DFT results

| Compound | Space group | System | Functional | Remark | Highest optical phonon frequency at Γ [1/cm] | experiment |
|---|---|---|---|---|---|---|
| AlB$_2$ (aluminum diboride) | P6/mmm | lattice parameters set to MgB$_2$ values | GGA-PBEsol | without LO-TO splitting | 913 | unstrained AlB2 (hexagonal AlB2-type, P6/mmm): highest zone-centre phonon 980 cm⁻¹ (Raman scattering) |
| GeSi$_3$ | P3m1 | - | GGA-PBE | without LO-TO splitting | 481 | Si0.75Ge0.25 (diamond-type random alloy, Fd-3m): highest zone-centre phonon 502 cm⁻¹ (film, 300 K, Raman scattering) |
| CsICl$_2$ (caesium dichloroiodide) | R-3m | - | r²SCAN | without LO-TO splitting | 261 | - |
| CuGaSSe | Cc | (001) in-plane biaxial strain of +1.5%, no out-of-plane cell relaxation | PET-OMat-S (machine-learned potential) | without LO-TO splitting | 304 | - |
| CdZnTe2 | P-4m2 | +2.4% biaxial strain in the (110) plane, other dimensions held | GGA-PBEsol | without LO-TO splitting | 161 | - |
| zinc blende cadmium telluride | F-43m | - | PET-OMAD-S (machine-learned potential) | without LO-TO splitting | 144 | highest zone-centre phonon 141 cm⁻¹ (Raman scattering) |
| antiperovskite Ca$_3$NBi | Pm-3m | - | r²SCAN | without LO-TO splitting | 311 | - |
| ZrSiTe (zirconium silicon telluride) | P4/nmm | - | PET-OMAD-S+D3(BJ) (machine-learned potential) | without LO-TO splitting | 334 | - |
| MoSi2-type Hf2Cu | I4/mmm | +2.4% uniaxial strain along [001] | GGA-PBEsol | without LO-TO splitting | 157 | - |
| Ta$_2$ReRu | Fm-3m | - | vdW-DF-C09 | without LO-TO splitting | 193 | - |
| ScGaAlN$_3$ | I4mm | - | MACE-MPA-0 (machine-learned potential) | without LO-TO splitting | 620 | - |
| ScLaAl2O6 | P-3m1 | - | GGA-PBEsol | without LO-TO splitting | 840 | - |
| In2GaAl3Sb6 | P3m1 | - | GGA-PBE | without LO-TO splitting | 307 | - |
| quartz (silicon dioxide) | P3$_1$21 | - | non-SCC DFTB (tight binding) | without LO-TO splitting | 1178 | highest zone-centre phonon 1157 cm⁻¹ (1.5 K, infrared reflectivity fit) |
| wurtzite lithium chloride | - | - | PET-MAD-S 1.6 (machine-learned potential) | without LO-TO splitting | 370 | LiCl (Fm-3m): highest zone-centre phonon 201 cm⁻¹ (film, far-infrared transmission) |
| TaHfCN | P3m1 | - | PET-OMat-S (machine-learned potential) | without LO-TO splitting | 616 | - |
| PbMg$_2$SeTe$_2$ | Imm2 | - | PET-OMAD-S (machine-learned potential) | without LO-TO splitting | 264 | - |
| α-titanium | P6$_3$/mmc | - | GGA-PBE | without LO-TO splitting | 184 | - |
| Cs$_2$AgAlI$_6$ | P4/mmm | - | PET-OMAD-S (machine-learned potential) | without LO-TO splitting | 303 | - |
| PbZrO$_3$ (PZO) | Amm2 | - | PET-MAD-S 1.6 (machine-learned potential) | without LO-TO splitting | 557 | - |
| ZnSiN$_2$ (zinc silicon nitride) | P3m1 | (0001) plane strained biaxially by +1.2% | GGA-PBE | without LO-TO splitting | 972 | - |
| ZrSiCSn | P3m1 | - | PET-MAD-S 1.6 (machine-learned potential) | without LO-TO splitting | 894 | - |
| YCuTe2 | P3m1 | - | GGA-PBEsol | without LO-TO splitting | 184 | - |
| Pd$_5$AlI$_2$ | - | atomically thin sheet, uniaxial strain of -1.5% in the sheet plane, transverse to the shortest primitive vector | GGA-PBEsol | without LO-TO splitting | 263 | - |